HSE06 predicts that Zn2SnSiP4 (space group I-4) has a theoretical direct band gap of 2.17 eV. r²SCAN+rVV10 predicts that CuGeSiP3 (space group Cc, monoclinic) has a formation energy from the elements of -0.2 eV per atom. HSE06 predicts that YRuO3 (space group Pnma, orthorhombic) has a theoretical direct band gap of 1.83 eV. Experiment gives YRuO3 (Pnma) a band gap of 0.07 eV (temperature dependence of resistivity). r2SCAN gives ZrTiC (space group C2/m, monoclinic) a formation energy from the elements of -0.7 eV per atom. r2SCAN gives MgZr(BO3)2 (space group R-3) a formation energy from the elements of -3.0 eV per atom. r²SCAN+U gives ZnCoF6 (space group R-3) (remark: without scattering by spins) a κ_ph,a (300 K, r2SCAN+U BTE) of 5.05 W/mK, a b-axis κ_L at 300 K from the phonon BTE with r2SCAN+U of 5.05 W/mK, a phonon thermal conductivity in the c direction at 300 K from the BTE with r2SCAN+U force constants of 6.72 W/mK, a phonon thermal conductivity κ_ph in the direction where it is highest, from the Boltzmann equation with r2SCAN+U at 300 K of 6.72 W/mK and an orientation-averaged κ_ph at 300 K with all elements monoisotopic (Boltzmann transport, r2SCAN with a Hubbard U correction) of 5.63 W/mK. LDA predicts that D023-ZrGa3(114) has an E_surf of 1.4 J m⁻². r²SCAN, averaged at 300 K, over all directions gives CaZrN2 (space group R-3m) a ⟨m_h*⟩ of 0.52 m_e. r²SCAN, without spin-orbit coupling, over all directions gives CdAs2O6 (space group P-31m, trigonal) a CBM effective mass of 0.29 m_e. r2SCAN predicts that the (131) surface of Pd3B (space group C2/m) has an E_surf of 1.4 J m⁻². Boltzmann equation in the hybrid HSE06 predicts that Cu2ZnSnTe2Se2 (space group C2, monoclinic) (temperature: 300) has an average lattice thermal conductivity at 300 K from the Boltzmann transport equation (HSE06) of 5.34 W/mK, a lowest principal lattice thermal conductivity (LTC) at 300 K from an HSE06 phonon BTE calculation of 4.92 W/mK, an anisotropy factor κ_lat(max)/κ_lat(min) at T = 300 K from the BTE with the HSE06 hybrid functional of 1.15, an average phonon linewidth-to-frequency ratio at 300 K from the Boltzmann transport equation with HSE06 of 2.12 % and a relative coherence contribution to the lattice thermal conductivity at 300 K (BTE, HSE06) of 1.91 %. r²SCAN+U predicts that CaNi(CO3)2(10-14) (space group R-3, rhombohedral) has an E_surf of 0.6 J m⁻². r2SCAN predicts that C11b Hf2Cu(102) has an E_surf of 2.1 J m⁻². HSE06 with spin-orbit coupling where it matters, at 300 K predicts that Al6Ge5 (space group R-3c, rhombohedral) has an n-type DOS effective mass m_d* at the HSE06 level of 1.35 m_e. PBEsol predicts that ZrTa2C3 (space group P-3m1, trigonal) (wavelength: 633, thickness: 10) has a lowest of the three principal plasma energies of 6.25 eV, a principal plasma energy ratio ħω_p,mid/ħω_p,max of 0.99, a reflectance at 633 nm of 49 %, a negative of the ratio of the real to the imaginary part of the permittivity at 633 nm of 0.46, a CIE L* of 63 and a CIELAB a* of 17. TASK predicts that Cd2ZnSe2S (space group Imm2, orthorhombic) has a theoretical energy gap of 2.2 eV. HSE06 gives CaMgS2 (space group R-3m, rhombohedral) a theoretical energy gap of 3.8 eV. r2SCAN predicts that K4MnO4 (space group P-1, triclinic) has a formation energy from the elements of -1.7 eV per atom. r2SCAN predicts that Ta2CoAl8 (space group P4/mmm, tetragonal) has a magnetic moment per atom of 0.0 Bohr magnetons per atom. TASK predicts that RbAgHfSe3 (space group P2_1/m, monoclinic) has a theoretical energy gap of 1.4 eV. Boltzmann equation in r²SCAN gives ferroelectric LiTaO3 a ratio of coherence conductivity κ_c to total lattice thermal conductivity κ_L at 300 K (BTE with the r2SCAN functional) of 6.00 %, a κ_ph anisotropy ratio (max/min, 300 K, r2SCAN-BTE) of 1.39, a lowest principal lattice thermal conductivity at 300 K from the phonon Boltzmann equation with r2SCAN force constants of 5.95 W/mK, a mean relative phonon linewidth at 300 K (BTE, r2SCAN) of 2.60 % and an average κ_L (r2SCAN, 300 K) of 6.7 W/mK. In experiments on it, the thermal conductivity is 4.4 W/(m K) (298 K). r2SCAN gives Er2Be2GeO7 (space group P-42_1m, tetragonal) a shear modulus μ of 91 GPa and an E of 231 GPa. Boltzmann equation in r²SCAN predicts that perovskite YCrO3 (remark: without scattering by spins) has a κ_ph anisotropy ratio (max/min, 300 K, r2SCAN-BTE) of 1.02, a lowest principal lattice thermal conductivity at 300 K from the phonon Boltzmann equation with r2SCAN force constants of 9.56 W/mK, an isotropic average of the lattice thermal conductivity tensor at 300 K (Boltzmann transport, r2SCAN meta-GGA) of 9.64 W/mK and a r²SCAN κ_l,avg at T = 300 K and grain size d = 20 nm of 3.52 W/mK. Boltzmann equation in r²SCAN gives EuGd2Te4 (space group Pnma, orthorhombic) (temperature: 300) (remark: without scattering by spins) an isotropic average of the lattice thermal conductivity tensor at 300 K (Boltzmann transport, r2SCAN meta-GGA) of 0.83 W/mK, a lowest principal lattice thermal conductivity at 300 K from the phonon Boltzmann equation with r2SCAN force constants of 0.49 W/mK and a κ_ph anisotropy ratio (max/min, 300 K, r2SCAN-BTE) of 2.59.